r²SCAN gives Y2Rh2Si (C2/c) an Im ε<sub>inter</sub> at ħω = 3 eV of 13 and an Im ε<sub>inter</sub> at ħω = 5 eV of 7.6. r²SCAN predicts that orthorhombic Ir<sub>2</sub>ScSi (Cmcm, #63) has a Fermi-level DOS projected onto Sc 3d orbitals (per eV per Sc atom) of 0.55, a Fermi-level DOS projected onto Ir 5d orbitals (per eV per Ir atom) of 0.75 and a Fermi-level DOS projected onto Si 3p orbitals (per eV per Si atom) of 0.22. r2SCAN+rVV10 predicts that trigonal CTe<sub>2</sub>Ti<sub>2</sub> (P-3m1, #164) has a plasma energy ħω_p of 3.84 eV, a root mean square (RMS) electron velocity on the Fermi surface of 3.55 ×10⁵ m/s, a product of electrical resistivity ρ and carrier mean free path λ of 12.7 ×10⁻¹⁶ Ω m², a ħω_p,min of 1.66 eV, a largest intraband plasma frequency of 4.56 eV and a ρ × λ (best axis) of 9.35 ×10⁻¹⁶ Ω m². r2SCAN+rVV10 gives triclinic C<sub>15</sub>H<sub>15</sub>Br<sub>2</sub>Cu<sub>2</sub>N<sub>3</sub>O<sub>3</sub> (P-1, #2) an electron mass in a direction 25° away from the perpendicular to the b–c plane of 5.3 m₀ and an electron m* at 5° relative to [110] of 12 m₀. r2SCAN+rVV10 predicts that monoclinic AuBiSe<sub>3</sub>Sr (P2<sub>1</sub>/m, #11) has a plasma energy ħω_p of 1.51 eV, a root mean square (RMS) electron velocity on the Fermi surface of 5.76 ×10⁵ m/s, a product of electrical resistivity ρ and carrier mean free path λ of 125 ×10⁻¹⁶ Ω m², a ħω_p,min of 0.13 eV, a largest intraband plasma frequency of 2.13 eV and a ρ × λ (best axis) of 63.3 ×10⁻¹⁶ Ω m². Experiment gives C32H22CuN8O4S4 (P1) a volume of 11.68 Å³/atom (293 K, diffraction). r2SCAN+rVV10 predicts that triclinic C<sub>32</sub>H<sub>22</sub>CuN<sub>8</sub>O<sub>4</sub>S<sub>4</sub> (P1, #1) has a volume of 11 Å³/atom. r²SCAN predicts that Ba2Pt7O18 (P-1) has a ∂E<sub>g</sub>/∂p of -1.5 meV/GPa, a theoretical band gap volume deformation potential of 0.20 eV, a theoretical direct band gap deformation potential ∂E<sub>g</sub>,dir/∂ln V of 0.14 eV, a logarithmic derivative of the magnetic moment with respect to volume of 0.55 and an inverse volume compressibility of 138 GPa. HSE06 predicts that triclinic C<sub>14</sub>H<sub>20</sub>N<sub>2</sub>NiO<sub>8</sub>S<sub>2</sub> (P-1, #2) has a theoretical energy band gap of 3.9 eV. r²SCAN predicts that Ag2In (C2/c) has a plasma energy ħω_p of 7.53 eV, a root mean square (RMS) electron velocity on the Fermi surface of 12.1 ×10⁵ m/s, a product of electrical resistivity ρ and carrier mean free path λ of 10.9 ×10⁻¹⁶ Ω m², a ħω_p,min of 7.40 eV, a largest intraband plasma frequency of 7.70 eV and a ρ × λ (best axis) of 10.5 ×10⁻¹⁶ Ω m². r2SCAN+rVV10 gives orthorhombic NbRb<sub>3</sub>Se<sub>2</sub>Te<sub>2</sub> (Fmm2, #42) an effective mass of electrons of 1.10 m₀. r²SCAN predicts that tetragonal Cu<sub>4</sub>Ga<sub>3</sub>La<sub>2</sub>Pd (P-4m2, #115) has a plasma energy ħω_p of 4.41 eV, a root mean square (RMS) electron velocity on the Fermi surface of 4.78 ×10⁵ m/s, a product of electrical resistivity ρ and carrier mean free path λ of 13.0 ×10⁻¹⁶ Ω m², a ħω_p,min of 3.23 eV, a largest intraband plasma frequency of 4.90 eV and a ρ × λ (best axis) of 10.5 ×10⁻¹⁶ Ω m². r2SCAN+rVV10 predicts that AgPb2US5 (Cmc21) has a m*<sub>DOS</sub> (electrons) of 6.9 m₀, a N<sub>C</sub> (300 K) of 4.5e+20 cm^-3, an energy distance to the next-lowest conduction band with the same spin orientation of 0.00 eV, an effective hole mass of 1.9 m₀, a density of states effective mass of holes of 3.1 m₀ and an effective DOS N<sub>v</sub> (T = 300 K) of 1.3e+20 cm^-3.